Within MACE-MPA-0 (machine-learned potential), Ba substituting for Cs in Cs2ZrBr5I (space group I4mm) (1 in 8) is found to have a substitution energy of -0.89 eV.
Within r²SCAN, a neutral Ru-on-Ir antisite in Hf3Ru2Ir (space group P4/mmm) (24-atom cell) is found to have a mean outward shift of the defect site's first shell of neighbours of -0.012 Å and a largest shift of a host atom of 0.012 Å.
Within HSE12, orthorhombic NiIn<sub>2</sub> (space group Fddd, No. 70) is found to have a density of states within about 0.4 eV of the Fermi level of 0.311 states/eV per atom.
tetragonal La<sub>2</sub>PdO<sub>2</sub> (100) (space group I4/mmm, No. 139) (film thickness 9.9 Å) was studied in r2SCAN+D3(BJ)-ATM, where its calculated band gap equals 0.00 eV.
Within TM, Sb substituting for As in Sr2Ru2As2N (space group C2/m) (1 in 8) (remark: doubtful: it includes the strain energy of another functional's geometry) is found to have a substitution energy of 0.64 eV.
Ge substituting for Si in CeSi2 (space group I41/amd) (1 in 20) was studied in r²SCAN, where its lattice constant a equals 4.102 Å, its lattice constant c equals 14.16 Å, its mean distance from the doped site to its 3 nearest neighbours equals 2.430 Å and its change in volume per atom equals 0.552 %.
Within N12-SX, O substituting for S (site 1 of 3) in Cu2CdSiS4 (space group Pmn21) (1 in 16) is found to have a calculated widest gap near the Fermi level of 2.393 eV and a calculated gap between filled and empty levels of 2.393 eV. In experiments on undoped Cu2CdSiS4 (wurtz-stannite, Pmn21), the band gap is 2.45 eV (300 K, indirect).
CoNiAg14 (space group Cmmm) was studied in HSE06, where its density of states within about 0.4 eV of the Fermi level equals 0.272 states/eV per atom, its spin polarisation near the Fermi level equals 2.99 % and its largest spin moment on one atom equals 2.049 μB.
Within sX-LDA, a freestanding sheet of monoclinic MnPtSe<sub>4</sub> (space group C2/m, No. 12) (1 layer thick) (remark: not the ground state) is found to have a magnetic moment of 0.50 μB/atom.
orthorhombic Nb<sub>2</sub>V<sub>3</sub>W<sub>3</sub> (space group Cmmm, No. 65) was studied in HISS, where its volume equals 15.3 Å³/atom.
A freestanding sheet of monoclinic InBr<sub>3</sub> (indium(III) bromide) (space group C2/m, No. 12) (3-layer) was studied in PBEsol+D3, where its electron affinity equals 4.50 eV.
Within GGA-PBEsol, tetragonal BeHg<sub>2</sub>PbS<sub>4</sub> (space group P-42m, No. 111) is found to have a formation energy of -0.38 eV/atom.
Within MS-PBEl, cubic Rb<sub>3</sub>Bi (110) (film thickness 12.6 Å) is found to have a calculated band gap of 0.22 eV.
Within optB86b-vdW, monoclinic MgRuO<sub>4</sub> (001) (space group P2/c, No. 13) (film thickness 7.6 Å) is found to have a work function of 5.93 eV.
Within r²SCAN, monoclinic Sr<sub>2</sub>Ba<sub>3</sub>CdPb<sub>2</sub>Te<sub>8</sub> (space group C2/m, No. 12) is found to have a volume of 38.4 Å³/atom.
A neutral vacant tellurium site (site 2 of 4) in a sheet of WMo<sub>3</sub>Se<sub>4</sub>Te<sub>4</sub> (simulation box of 72 atoms) was studied in HSE06, where its height between the outermost atoms equals 3.708 Å, its mean outward shift of the defect site's first shell of neighbours equals -0.057 Å and its largest shift of a host atom equals 0.222 Å.
Heusler YPd<sub>2</sub>Sn (110) (film thickness 4.7 Å) was studied in WC, where its surface energy equals 1.20 J/m2.
rhombohedral MnHgTe<sub>2</sub> (space group R-3m, No. 166) was studied in GGA-PBEsol, where its lattice constant a equals 3.801 Å and its lattice constant c equals 23.68 Å.
Within r2SCAN+D3(BJ)-ATM, Si substituting for Ga in In2GaP2As (space group I-4m2) (1 in 5) is found to have a calculated widest gap near the Fermi level of 0.840 eV and a calculated gap between filled and empty levels of 0.000 eV.
Within r²SCAN, rhombohedral Sr<sub>3</sub>Ta<sub>2</sub>O<sub>8</sub> (space group R-3m, No. 166) is found to have an onset of strong absorption (10 per μm) of 6.083 eV, a reflectance at 589 nm of 10.20 %, a refractive index at 589 nm of 1.938, an extinction coefficient at 589 nm of 0.000 and a refractive index at 193 nm of 2.973.
tetragonal YScRuAg (110) (space group P4mm, No. 99) (film thickness 9.3 Å) was studied in HSE12s+SOC (remark: doubtful: it includes the strain energy of another functional's geometry), where its surface energy equals 1.43 J/m2.
Within r²SCAN, La6AgAuO12 (space group C2/m) is found to have a density of 7.135 g/cm³, a mean distance to the nearest neighbour of 2.183 Å, a lattice constant a of 7.960 Å, a lattice constant b of 11.50 Å, a lattice constant c of 7.135 Å and a β of the conventional cell of 108.6 °.
Within HSE06, orthorhombic Ba<sub>2</sub>MgBi<sub>2</sub> (110) (space group Cmc2<sub>1</sub>, No. 36) (film thickness 19.2 Å) is found to have a calculated band gap of 0.94 eV.
Sb substituting for Ge (site 2 of 3) in Sn3Ge5 (space group Fmm2) (1 in 20) was studied in r²SCAN, where its substitution energy equals 0.35 eV.
Within HSEsol, orthorhombic ordered Cd<sub>0.2</sub>Zn<sub>0.8</sub>S (space group Imm2, No. 44) is found to have a calculated smallest direct gap of 2.751 eV. Experiment gives Cd0.2Zn0.8S (alloy, F-43m) a band gap of 3.25 eV (film, 190 nm, optical absorption).
hexagonal TiPdIn (10-10) (space group P-62m, No. 189) (film thickness 4.4 Å) was studied in r²SCAN, where its magnetic moment equals 0.31 μB/atom.
Within r2SCAN+SOC, the (100) surface of Ag5Cu3 (space group I4mm) (5.9 Å film) is found to have a work function of 4.33 eV.
Within r²SCAN, a nickel substitutional on silicon in tetragonal V<sub>5</sub>MnSi<sub>2</sub> (space group P-4m2, No. 115) (on 1 of 8 sublattice sites) is found to have a density of states within about 0.4 eV of the Fermi level of 0.869 states/eV per atom.
Within optB88-vdW, YPd4Ga8 (space group I4/mmm) (remark: doubtful: it includes the strain energy of another functional's geometry) is found to have a formation energy of -0.48 eV/atom.
Within HSE06, monoclinic Sc<sub>3</sub>BiS<sub>6</sub> (010) (space group P2<sub>1</sub>/m, No. 11) (film thickness 7.5 Å) is found to have an electron affinity of 3.85 eV.
Within GGA-PBEsol, rhombohedral SnGeSeTe (010) (space group R3m, No. 160) (film thickness 6.3 Å) is found to have a mean distance to the nearest neighbour of 2.638 Å, a distance between the film's outermost nuclei of 4.202 Å and a shortest distance between two atoms of 2.554 Å.
The (001) surface of MgCdO2 (space group Pmmn) (12.8 Å film) was studied in HSE06, where its electron affinity equals 3.82 eV.